[AM05] tetragonal intermetallic Ta₂Nb₂Ru [#139] (remark: doubtful: it includes the strain energy of another functional's geometry): formation energy = -0.22 eV/atom
[PET-OMat-S (machine-learned potential)] hexagonal intermetallic Ba₂CuZn (101̄0) surface [#194], 11.6 Å thick film: surface energy = 0.42 J/m2
[DFT-PBEsol] monoclinic lead mercury sulfide (Pb₂HgS₃) [#12], (1 0 0) face, 12.0 Å thick film: ionization energy = 4.58 eV
[DFT-r2SCAN] tetragonal intermetallic CoPt₂ (0 0 1) surface [#141], 22.9 Å thick film: net magnetic moment = 0.94 μB/atom
[BEEF-vdW] PtCuZn3Sn2 [P63/mmc]: density of states within about 0.4 eV of the Fermi level = 0.270 states/eV per atom
[PBEsol+U] orthorhombic uranium oxide (U₃O₈) [#65] (remark: doubtful): theoretical band gap = 0.00 eV; vs observed: U3O8 (Amm2): band gap = 1.89 eV (film, UV-vis spectroscopy)
[PET-OMat-S+D3(BJ) (machine-learned potential)] monoclinic TiSn₃S₃Se₅ [#6]: volume = 23.5 Å³/atom
[PET-OMat-S (machine-learned potential)] Ti4MoSi3 [Cmmm], neutral H interstitial, 32-atom cell, from the pure elements: formation energy = -0.38 eV
[BEEF-vdW] monoclinic TiSn₃SAsSe₆ [#6], dopant pair: middle: density of states within about 0.4 eV of the Fermi level = 0.279 states/eV per atom
[DFT-PBEsol] anti-ThCr2Si2-type La₂BiO₂, lithium replacing bismuth (LiBi), 1/5 substitution: substitution energy = 1.28 eV
[DFT-PBEsol] tetragonal barium calcium manganese oxide (BaCaMn₂O₅) [#123] (remark: not the ground state): density of states within about 0.4 eV of the Fermi level = 0.284 states/eV per atom, spin polarisation near the Fermi level = 19.99 %, largest spin moment on one atom = 3.201 μB
[HISS+SOC] tetragonal hafnium copper germanide (HfCuGe₂) [#129], (1 0 0) face, 3.8 Å thick film: work function = 4.56 eV